rutile IrO2, uniaxially strained by +1% along [100] | revTPSS | volume per atom: 11 Å³/atom; vs experimental value: unstrained IrO2 (P42/mnm): volume = 10.68 Å³/atom (diffraction)
Al2Ga2N2PAs in Fmm2 | HSE06 hybrid DFT | E_form: -0.5 eV/atom
SnFe2Mn in Fm-3m | HSE06 hybrid DFT (remark: not the ground state; doubtful; without LO-TO splitting) | highest Γ-point phonon frequency: 236 cm-1
Al4SeS5 in Cm | r²SCAN0 (remark: doubtful: it includes the strain energy of another functional's geometry) | ΔH_mix relative to Al2Se3 (P3m1) and Al2S3 (P3m1): 1.138 meV/atom
half-Heusler MgAuSn in F-43m | DFT (PBEsol) | volume per atom: 22 Å³/atom; vs experimental value: volume = 21.95 Å³/atom (diffraction)
CdAu5 in P-62m | PET-MAD-S 1.6 (machine-learned potential) | E_form: -0.1 eV/atom
Al5AsSb4 in Imm2, 2 GPa | DFT (PBEsol) (remark: without LO-TO splitting) | highest Γ-point phonon frequency: 352 cm-1
NaScCuAgCl6 in R3 | AM05 | mh* (harmonic average over directions): 3.312 mₑ | maximum zone-centre vibrational frequency of the computational cell: 304.4 cm-1
SnZn2Al3 in P4/mmm | SOGGA (remark: without LO-TO splitting) | highest Γ-point phonon frequency: 236 cm-1
ZrRh2Cu in Fm-3m | HSE06 hybrid DFT | E_form: -0.7 eV/atom
Cu3Ni in P4/mmm | r2SCAN meta-GGA | intrinsic resistivity at 300 K: 3 μΩ cm; vs experimental value: Cu0.75Ni0.25 (alloy, Fm-3m): resistivity = 30.6 μΩ cm (polycrystal, 293 K, annealed, nominal composition)
CrB-type TaB, sheared by +1.5% between the [100] and [010] axes | r2SCAN meta-GGA (remark: without LO-TO splitting) | highest Γ-point phonon frequency: 606 cm-1
CuLuSi in P63mc, biaxial ε∥ = +2%, (0001) plane | PET-OMat-S (machine-learned potential) | total energy per atom referenced to zero strain: 6.028 meV/atom | average in-plane stress (σxx + σyy)/2 (tensile > 0): 3.108 GPa
Mo2CrNa3O6 in C2/m | r²SCAN+SOC (remark: not the ground state) | net magnetic moment μ: 0.2 Bohr magnetons per atom
Ti2La2O7 in C2/m | G0W0+BSE (remark: doubtful) | binding energy of the lowest Q = 0 exciton: 1.154 eV | E_opt (first bright exciton): 5.065 eV | refractive index n at 589 nm with electron-hole interaction: 2.028
CsCuClI in Cmcm | BEEF-vdW | E_form: -1.2 eV/atom